Calculated properties

At the DD-r2SCANH with spin-orbit coupling level, tetragonal ordered AgIn0.5Ga0.5S2 (I-4) shows a calculated band gap of 2.1 eV. According to hybrid DFT (HSE06), orthorhombic TaMg2N3 (Cmc2_1) has a calculated band gap of 4.2 eV. According to r2SCAN+rVV10, CsSO2F (P21/m) has a calculated band gap of 4.6 eV. At the an optimally tuned hybrid with spin-orbit coupling level, SrCuSF (P4/nmm) shows a calculated band gap of 3.5 eV. As measured, SrCuSF (P4/nmm) has a band gap of 3.1 eV. At the hybrid DFT (HSE06) level, hexagonal HfK2O3 (P6_3/mcm) shows a calculated band gap of 5.8 eV. At the G0W0 with spin-orbit coupling level, tetragonal LaTlF4 (P4/mmm) shows a calculated band gap of 6.6 eV. According to r2SCAN+rVV10, InP has a calculated band gap of 1.1 eV. Experiment gives it a band gap of 1.41 eV (direct). At the DFT (r2SCAN) level, tetragonal Al3Co4Ta (I4/mmm) shows a calculated band gap of 0.0 eV. According to DFT (r2SCAN), tetragonal GaCo4Mn3 (I4/mmm) has a calculated band gap of 0.0 eV. According to DFT (r2SCAN), Y5ZrN6 (C2/m) has a calculated band gap of 0.0 eV. According to DFT (r2SCAN), orthorhombic Al5Cu2Ac (Immm) has a calculated band gap of 0.0 eV. At the G0W0 with spin-orbit coupling level, BaSeO4 (Pnma) shows a calculated band gap of 7.5 eV. According to DFT (r2SCAN), TlPbBi (Imm2) has a calculated band gap of 0.0 eV. According to hybrid DFT (HSE06), double perovskite TaYSr2O6 has a calculated band gap of 5.5 eV. In experiments on it, the band gap is 4.7 eV (powder, diffuse reflectance). At the evGW0 level, tetragonal Sn2Ba3O7 (I4/mmm) shows a calculated band gap of 4.2 eV. At the hybrid DFT (HSE06) level, spinel Ga2ZnO4 (Fd-3m) shows a calculated band gap of 4.4 eV.